Calculations on SiGe (space group I-4m2, No. 119) with DFT-PBEsol yield a volume of 21.4 Å³ per atom.
Calculations on the (1 1 0) facet of MnCoPdNi (space group Pmm2, No. 25) (6.4 Å thick) with DFT-PBEsol yield a density of states within about 0.2 eV of the Fermi level of 0.956 states/eV per atom, a spin polarisation near the Fermi level of -61.57 % and a largest spin moment on one atom of 3.732 μB.
With DFT-PBE, we obtain for the (1 1 1) facet of cubic Cs2ZrI6 (20.0 Å thick) an ionization potential of 5.40 eV.
With HSE03, we obtain for As_P in In2PN (space group P-4m2, No. 115) (site fraction 1/8) a calculated gap between filled and empty levels of 0.000 eV.
Calculations on the (11-20) facet of MgHg2S3 (space group P3m1, No. 156) (8.2 Å thick) with WC (remark: doubtful: it includes the strain energy of another functional's geometry) yield a surface energy of 0.34 J/m².
Calculations on pyrochlore Cd2Ta2O7 with DFT-PBEsol yield a lattice constant a of 10.39 Å. In the lab, it shows a = 10.38 Å (diffraction).
With r2SCAN+rVV10, we obtain for Ge substituting for P in PAsO4 (space group Pnma) (1 in 8) a net spin moment of the cell of 1 μB and a largest spin moment on one atom of 0.667 μB.
With PET-OMAD-S (machine-learned potential), we obtain for the (110) surface of MgO (space group Fm-3m) (9.0 Å film) a surface energy of 2.32 J/m². As measured, MgO (Fm-3m) has a surface energy of 1.2 J/m² (experimental).
With DFT-PBE, we obtain for the (11-20) facet of AlH3 (space group R-3c, No. 167) (11.2 Å thick) a surface energy of 0.56 J/m².
Calculations on the (1 0 0) facet of Au3In (space group Pmmn, No. 59) (7.1 Å thick) with DFT-PBE yield a density of states within about 0.2 eV of the Fermi level of 0.480 states/eV per atom.
With PET-OMat-S (machine-learned potential), we obtain for the (010) surface of beta-FeB (space group Pnma) (8.8 Å film) a surface energy of 3.02 J/m².
Calculations on the (11-20) surface of InGaZnO4 (space group R3m) (8.4 Å film) with DFT-PBE yield an ionization potential of 6.08 eV.